DFT results

MgLu2Ag in Fm-3m by PET-OMat-S (machine-learned potential) -> formation energy -0.15 eV per atom
ordered Ga0.5Al0.5N in R-3m, +2.25% uniaxial strain along [0001] by hybrid DFT (HSE06) -> calculated smallest direct gap 3.735 eV
CdLaYAl in F-43m by hybrid DFT (HSE06) -> volume 27.1 Å³ per atom
Rh7In in Fm-3m by PET-OMat-S (machine-learned potential) -> shear modulus (Hill average) 112.5 GPa, Young's modulus (Hill average) 288.4 GPa, elastic constant C11 321.2 GPa, elastic constant C12 169.6 GPa, elastic constant C44 146.6 GPa, Poisson's ratio (Hill average) 0.282
NbO in Pm-3m, +2% biaxial strain in the (110) plane by hybrid DFT (HSE06) (remark: without LO-TO splitting) -> highest zone-center phonon frequency 492 cm⁻¹
Sr2PdPtAs2 in Pc by DFT (PBEsol) -> volume 22.7 Å³ per atom
MnCo3Ga4 in P4/mmm by LDA (VWN) -> calculated band gap 0.00 eV
Ga5P4Sb in R3m by hybrid DFT (HSE06) -> volume 22.0 Å³ per atom
MgTe in R3m by PBEsol+D3(BJ) -> calculated band gap 2.60 eV [experiment: MgTe (zincblende, F-43m): band gap 3.4 eV (direct, low temperature)]
ZnIn2Se4 in P-42m, +2% biaxial strain in the (001) plane by hybrid DFT (HSE06) -> calculated smallest direct gap 1.731 eV, energy relative to the unstrained cell 3.598 meV/atom, mean in-plane stress, positive in tension 1.011 GPa [experiment: unstrained ZnIn2Se4 (alloy, I-42m): smallest direct gap 1.82 eV]
Ba3Mg2CdO6 in C2 by WC -> volume 17.7 Å³ per atom
Sc2TiAl in Fm-3m by DFT (r2SCAN) -> net magnetic moment 0.98 μB per atom